Computed values

Task: estimate the DFT (PBEsol) result for Cu2HgGeSe2Te2 in Fmm2 (remark: without LO-TO splitting).
Answer: highest Γ-point phonon frequency 238 1/cm

Q: What does PET-MAD-S 1.6+D3(BJ) (machine-learned potential) give for Sb<sub>2</sub>SeTe<sub>2</sub> in P2<sub>1</sub>/m, no. 11 (remark: without LO-TO splitting)?
A: The highest Γ-point phonon frequency is 191 1/cm.
Experiment gives Sb2SeTe2 (rhombohedral tetradymite-type, R-3m) a highest zone-centre phonon of 168 cm⁻¹ (300 K, polarised micro-Raman).

Q: What does MACE-MPA-0 (machine-learned potential) give for Sc5Bi4Se in I4/mmm (remark: without LO-TO splitting)?
A: The highest Γ-point phonon frequency is 198 1/cm.

Q: What does MACE-MPA-0 (machine-learned potential) give for LaSc<sub>5</sub>Zn<sub>4</sub> in P4/mmm, no. 123 (remark: without LO-TO splitting)?
A: The highest Γ-point phonon frequency is 178 1/cm.

Q: What does DFT (PBEsol) give for TiPdZnAl in F-43m, no. 216 (remark: without LO-TO splitting)?
A: The highest Γ-point phonon frequency is 262 1/cm.

Task: estimate the PET-OMat-S (machine-learned potential) result for Ti<sub>3</sub>CuZn<sub>2</sub> in P4/mmm, no. 123 (remark: without LO-TO splitting).
Answer: highest Γ-point phonon frequency 233 1/cm

Q: What does DFT (PBEsol) give for MgFeF<sub>4</sub> in C2/c, no. 15 (remark: without LO-TO splitting)?
A: The highest Γ-point phonon frequency is 474 1/cm.

Q: What does DFT (PBEsol) give for Fe<sub>2</sub>Pt<sub>2</sub>Ni<sub>5</sub> in C2/m, no. 12 (remark: without LO-TO splitting)?
A: The highest Γ-point phonon frequency is 298 1/cm.

Task: estimate the PET-MAD-S 1.6 (machine-learned potential) result for BaGaSbF in P4/nmm, no. 129 (remark: without LO-TO splitting).
Answer: highest Γ-point phonon frequency 212 1/cm

Task: estimate the r2SCAN meta-GGA result for YS2 in P21/c (remark: without LO-TO splitting).
Answer: highest Γ-point phonon frequency 403 1/cm

Task: estimate the PET-OMat-S (machine-learned potential) result for Ga5AlP4As2 in Cm (remark: without LO-TO splitting).
Answer: highest Γ-point phonon frequency 414 1/cm

Task: estimate the PET-OMat-S (machine-learned potential) result for Nb<sub>5</sub>Ni in Cmmm, no. 65 (remark: without LO-TO splitting).
Answer: highest Γ-point phonon frequency 236 1/cm

Task: estimate the PET-MAD-S 1.6 (machine-learned potential) result for ordered In<sub>0.6</sub>Ga<sub>0.4</sub>P in Imm2, no. 44 (remark: without LO-TO splitting).
Answer: highest Γ-point phonon frequency 363 1/cm

Q: What does DFT (PBEsol) give for BaPdCuGa<sub>2</sub> in P4/nmm, no. 129 (remark: without LO-TO splitting)?
A: The highest Γ-point phonon frequency is 202 1/cm.

Task: estimate the MACE-MPA-0+D3(BJ) (machine-learned potential) result for SrCa<sub>2</sub>O<sub>3</sub> in P-3m1, no. 164 (remark: without LO-TO splitting).
Answer: highest Γ-point phonon frequency 493 1/cm

Task: estimate the PET-MAD-S 1.6 (machine-learned potential) result for Ca<sub>2</sub>LaZn<sub>3</sub> in P4/mmm, no. 123 (remark: without LO-TO splitting).
Answer: highest Γ-point phonon frequency 172 1/cm